DFT results

Crystal, Space group, System, Method, Remark, Result, experiment
ordered Sn0.5Si2Ge1.5C, "Cm, no. 8", "neutral C-on-Si antisite (next to 1 C), supercell size: 30 atoms", GFN1-xTB (tight binding), -, "near-Fermi-level density of states (DOS, window half-width ≈ 0.4 eV) 0.182 states/eV per atom", -
Cr3GaV4, "P4/mmm, no. 123", -, DFT (LDA), -, "near-Fermi-level density of states (DOS, window half-width ≈ 0.4 eV) 0.908 states/eV per atom", -
ordered Ta0.8125Nb0.1875, "Amm2, no. 38", -, HISS, -, "near-Fermi-level density of states (DOS, window half-width ≈ 0.4 eV) 1.047 states/eV per atom", -
Au2NiSc3, "P4/mmm, no. 123", -, r2SCAN+rVV10, -, "near-Fermi-level density of states (DOS, window half-width ≈ 0.4 eV) 0.694 states/eV per atom", -
In3RuY, "Pm-3m, no. 221", "neutral native In interstitial, supercell size: 30 atoms", DFT (PBEsol), -, "near-Fermi-level density of states (DOS, window half-width ≈ 0.4 eV) 0.389 states/eV per atom", -
UCu2Si2, P4/nmm, -, DFT (PBEsol), -, "near-Fermi-level density of states (DOS, window half-width ≈ 0.4 eV) 1.341 states/eV per atom; DOS spin polarization near EF 71.27 %; largest atomic spin magnetic moment 1.883 μ_B", "UCu2Si2 (I4/mmm): ordered moment 2 μB (for U, neutron powder diffraction)"
IrMo2Nb, "Ama2, no. 40", -, r2SCAN+SOC, -, "near-Fermi-level density of states (DOS, window half-width ≈ 0.4 eV) 0.956 states/eV per atom", -
C3In2N3Ti8, "P-3m1, no. 164", "substitutional Al on the In site, Al doping level: 25%", r2SCAN+D3(BJ)-ATM, -, "near-Fermi-level density of states (DOS, window half-width ≈ 0.4 eV) 0.324 states/eV per atom", -
fluorite-type PtSn2, -, "substitutional Cu on the Pt site, Cu doping level: 25%", r2SCAN+rVV10, doubtful, "near-Fermi-level density of states (DOS, window half-width ≈ 0.4 eV) 0.366 states/eV per atom", -
Pd7Rh, "Fm-3m, no. 225", "neutral B at an interstitial site, supercell size: 32 atoms", LAK, -, "near-Fermi-level density of states (DOS, window half-width ≈ 0.4 eV) 1.460 states/eV per atom", -
WC-type NbN, P-6m2, "Mo substituting for Nb, 5.56% Mo", rev-vdW-DF2, -, "near-Fermi-level density of states (DOS, window half-width ≈ 0.4 eV) 0.111 states/eV per atom", -
La5Ru2Zn, "Fmmm, no. 69", -, r2SCAN+D3(BJ), -, "near-Fermi-level density of states (DOS, window half-width ≈ 0.4 eV) 0.916 states/eV per atom", -